InAl4As3Sb2 (Imm2, #44), (010) surface plane, 6.3-Å-thick slab
functional: HSE12s
ionization potential (IP): 5.3 eV

germanous oxide (GeO), isolated sheet
functional: HISS
ionization potential (IP): 6.7 eV

Ag2SnTe3 (Fdd2, #43), (010) surface plane, 20.3-Å-thick slab
functional: r2SCAN
ionization potential (IP): 5.1 eV

post-perovskite magnesium metagermanate (Cmcm, #63), (110) surface plane, 8.1-Å-thick slab
functional: LDA
ionization potential (IP): 6.1 eV

Pb2SeTe (I41/amd), (100) surface, 9.4 Å film
functional: HISS+SOC
ionization potential (IP): 4.8 eV

ThSe2Cl2 (C2/m), sheet, 3 layers
functional: HSE12
ionization potential (IP): 6.5 eV

SrCaGe (P4/nmm, #129), (100) surface plane, 17.1-Å-thick slab
functional: HISS
ionization potential (IP): 3.0 eV

ceria (CeO2) (Fm-3m), (111) surface, 15.6 Å film
functional: HSEsol
ionization potential (IP): 7.3 eV
experiment: CeO2 (Fm-3m): ionisation energy 7.7 eV (film, (111) face, photoelectron spectroscopy)

BiAlO3, (100) surface slab, thickness t ≈ 8 Å (ordered-cell indices)
functional: LDA
ionization potential (IP): 5.9 eV

calcium wolframate (CaWO4) (I41/amd, #141), (100) surface plane, 11.0-Å-thick slab
functional: PBEsol
ionization potential (IP): 7.6 eV

Pb4CdSTe4 (R-3m, #166), (11-20) surface plane, 6.6-Å-thick slab
functional: HSE06
ionization potential (IP): 4.9 eV

Ba2CdB2O6, (100) surface slab, ~8 Å thick, outermost Ba replaced by Ca
functional: HSE12s
ionization potential (IP): 6.6 eV

In3GaP3Sb (Amm2, #38), (010) surface plane, 16.7-Å-thick slab
functional: HISS
ionization potential (IP): 5.1 eV

RhNbO4 (P2/c, #13), (010) surface plane, 5.7-Å-thick slab
functional: HSE06
ionization potential (IP): 8.0 eV

CaBiO2Cl (P21/m, #11), (110) surface plane, 10.2-Å-thick slab
functional: HSE06
ionization potential (IP): 6.9 eV

α-thorium chloride, (100) surface plane, 6.4-Å-thick slab
functional: HISS
remark: doubtful: the cells may differ in a second way, such as a distortion that only some of them made, so their differences needn't come from the stated change
ionization potential (IP): 9.8 eV